Calculated properties

TiRu3C (space group Pm-3m), on the lattice of ZrRu3C; LAK; theoretical energy band gap 0.00 eV
HfCaGeO5 (space group C2/c, no. 15), (001) in-plane biaxial strain of +2%; HSE06; theoretical energy band gap 5.50 eV
TiPtGe (space group P-6m2); HSEsol; theoretical energy band gap 0.00 eV
ZnTe (space group P6422, no. 181), +0.75% [0001] uniaxial strain; DD-RSH-CAM; theoretical energy band gap 1.37 eV; vs experimental value: unstrained ZnTe (sphalerite, F-43m): band gap 2.2 eV
ordered Rb2S0.5Se0.5 (space group P4/mmm, no. 123); HSE06; theoretical energy band gap 2.79 eV
cubic perovskite CaCsBr3, +0.5% [001] uniaxial strain; PBE0; theoretical energy band gap 6.38 eV
ordered AgIn0.5Ga0.5SeTe (space group C2, no. 5); LDA (remark: doubtful: the gap is so narrow that the bands may be crossed or inverted); theoretical energy band gap 0.06 eV
Sn3Bi2Se6 (space group P-31m); LDA+SOC; theoretical energy band gap 0.00 eV
SrAg5Ga (space group I-4m2); HSE06; theoretical energy band gap 0.00 eV
MoZnSrBaO6 (space group F-43m, no. 216); LDA+U; theoretical energy band gap 2.39 eV
Cd6S3Se2Te (space group R3m); HSE06; theoretical energy band gap 0.77 eV
CoRuTiP2 (space group I-4m2, no. 119); HSE06; theoretical energy band gap 0.00 eV
NbAs2 (space group C2/m, no. 12); r²SCANh+SOC (remark: doubtful); theoretical energy band gap 0.18 eV; vs experimental value: band gap 0 eV (a metal, no gap)
Rh4Ni (space group I4/m), at 2.5 GPa; HSE06; theoretical energy band gap 0.00 eV
Pb6STe5 (space group P-3m1, no. 164); optB86b-vdW; theoretical energy band gap 0.67 eV
BaAs2Bi (space group C2/m, no. 12); HSE06; theoretical energy band gap 0.50 eV
RhNb (space group P4/mmm, no. 123), strained +1.2% in shear between [100] and [001]; SCAN+rVV10; theoretical energy band gap 0.00 eV; vs experimental value: unstrained RhNb (L1_0, P4/mmm): band gap 0 eV (a metal, no gap)
CaPtAu2 (space group P4/mmm); WC; theoretical energy band gap 0.00 eV
BaZnOS (space group P63mc); HSE06; theoretical energy band gap 3.63 eV; vs experimental value: BaZnOS (Cmcm): band gap 3.9 eV (powder, diffuse reflectance)
Ti2Pt2Ni2InAl (space group P-4m2), -0.5% uniaxial strain along [001]; r2SCAN; theoretical energy band gap 0.00 eV
MgBaTe2 (space group Cmcm, no. 63); HSE06; theoretical energy band gap 2.11 eV
2H-NbS2 (space group P63/mmc), +1% uniaxial strain along [11-20]; rVV10; theoretical energy band gap 0.00 eV; vs experimental value: unstrained NbS2 (P63/mmc): band gap 0 eV (a metal, no gap)
SrMgSSe (space group R3m); TM; theoretical energy band gap 2.46 eV
Ta2AlTiC4 (space group P2/m, no. 10); r²SCAN+D3(BJ)+SOC; theoretical energy band gap 0.00 eV